Calculated properties

Within r2SCAN, Cd4Se3Te in Cm (+2.25% shear strain between [010] and [100]) is found to have a calculated Eg of 0.80 eV.

orthorhombic RbV2O5 in #59 was studied in PBEsol, where its total magnetic moment per atom equals 0.12 μB per atom.

Within rev-vdW-DF2, Sr2Zr2Se3Te3 in Amm2 is found to have an atomic volume of 30.5 Å3/atom.

Within MACE-MPA-0 (machine-learned potential), LiSr2Ge3 in Pnnm (-1% uniaxial strain along [010]) is found to have a strain energy per atom of 0.529 meV atom⁻¹ and a uniaxial stress (tension positive) of -0.664 GPa.

rhombohedral SnGeSb4S8 in #166 was studied in rVV10, where its electron effective mass equals 0.23 mₑ.

Within PBE, orthorhombic Ti5NiSnGe in #38 is found to have a density of 6.147 g/cm^3, an average distance from each atom to its closest neighbor of 2.627 Å, a lattice parameter along the a axis of 4.560 Å, a b of 6.193 Å, a lattice parameter c of 9.363 Å and a mean Ti-site bond distance (CN = 12) of 2.877 Å.

Within PBE, ferroelectric lithium tantalate in #161 (+0.75% uniaxial strain along [11-20]) is found to have a strain energy per atom of 0.342 meV atom⁻¹ and a uniaxial stress (tension positive) of 1.427 GPa.

RuPdNi2Ge4 in Pm was studied in LDA, where its density of states within about 0.2 eV of the Fermi energy equals 0.323 states/eV per atom.

beta-antimony trioxide was studied in PBEsol, where its directionally averaged hole effective mass (harmonic mean) equals 0.845 mₑ.

Within PBEsol, cubic TiSi (titanium monosilicide) in #216 (remark: doubtful: the gap is so narrow that the bands may be crossed or inverted) is found to have a calculated Eg (direct) of 0.041 eV.

Within PBEsol, AgLi2CuS2 in P-6m2 (at 4 GPa) is found to have a volume strain εV of -7.518 %.

Within MACE-MPA-0 (machine-learned potential), monoclinic Cu2NiSn in #6 is found to have a bulk elastic modulus of 126 GPa.

Within WC, orthorhombic PtNi3Si4 in #36 is found to have an atomic volume of 12.8 Å3/atom.

monoclinic CdSnGe2O7 in #5 (+1% uniaxial strain along [100]) was studied in r2SCAN, where its lattice parameter along the a axis equals 6.981 Å, its b equals 8.641 Å, its lattice parameter c equals 4.849 Å, its density equals 5.671 g/cm^3, its average distance from each atom to its closest neighbor equals 1.817 Å and its smallest first-neighbour distance of oxygen equals 1.739 Å.

Within r2SCAN, hexagonal AuCoAs in #189 (at 2.5 GPa) is found to have a total magnetic moment per atom of 0.55 μB per atom.

orthorhombic CdZn3S4 in #38 was studied in SevenNet-0 (machine-learned potential), where its formation energy per atom equals -0.71 eV atom⁻¹.

Within LDA, a sheet of CoCrS2Br2 (remark: doubtful) is found to have an electron work function of 5.62 eV.

Within PBE+U, orthorhombic Ba2YMn4O8 in #65 is found to have a lattice parameter along the a axis of 4.103 Å, a b of 27.71 Å and a lattice parameter c of 3.959 Å.

Within PBE, tetragonal SnCO4 in #82 is found to have an elastic constant C33 of 43.10 GPa, an elastic constant C44 of 21.09 GPa, a polycrystalline Poisson's ratio ν (Hill average) of 0.309, an aggregate compressional wave velocity VP of 3.888 km/s, a polycrystalline shear wave velocity of 2.042 km/s and a ΘD (elastic) of 288.2 K.

Within r2SCAN, trigonal Bi2Se in #164 (+3% biaxial strain in the (10-10) plane) is found to have a lattice parameter c of 25.18 Å, a density of 8.392 g/cm^3, an average distance from each atom to its closest neighbor of 3.001 Å, a smallest first-neighbour distance of selenium of 2.915 Å, a longest Se–neighbour distance in the first coordination sphere of 3.446 Å and a strain along the (10-10) plane normal of -2.481 %.

tetragonal Cu2RhCoAl4 in #123 was studied in SevenNet-l3i5 (machine-learned potential), where its Hill shear modulus equals 27.37 GPa, its VRH Young's modulus equals 77.51 GPa, its elastic constant C11 equals 159.8 GPa, its elastic constant C12 equals 157.7 GPa, its elastic constant C13 equals 133.6 GPa and its elastic constant C33 equals 222.3 GPa.

tetragonal Fe3Co3Zn2C2 in #99 (-1% biaxial strain in the (001) plane) was studied in PBEsol, where its density of states within about 0.2 eV of the Fermi energy equals 0.719 states/eV per atom, its degree of spin polarisation around EF equals -68.29 %, its largest atomic spin magnetic moment equals 1.426 μ_B, its strain energy per atom equals 3.452 meV atom⁻¹ and its average in-plane stress (σxx + σyy)/2 (tensile > 0) equals -5.714 GPa.

Al (aluminum) was studied in AM05, where its elastic constant C44 equals 43.98 GPa, its polycrystalline Poisson's ratio ν (Hill average) equals 0.308, its aggregate compressional wave velocity VP equals 7.041 km/s, its polycrystalline shear wave velocity equals 3.707 km/s and its ΘD (elastic) equals 488.9 K. Experiment gives it a C44 of 28.5 GPa (cubic, single crystal, 298 K), a Poisson's ratio of 0.33 (cast), a longitudinal speed of sound of 6.32 km/s (at 5 MHz), a transverse speed of sound of 3.13 km/s (fcc, resonant ultrasound spectroscopy) and a Debye temperature of 394 K (moderate-temperature value).

Within r2SCAN, orthorhombic TiO2 (titanium dioxide) in #62 (remark: doubtful: it includes the strain energy of another functional's geometry) is found to have a formation energy per atom of -3.29 eV atom⁻¹. In the lab, TiO2 (rutile, P42/mnm) shows a formation enthalpy of -912 kJ/mol, or -3.15 eV/atom (298 K).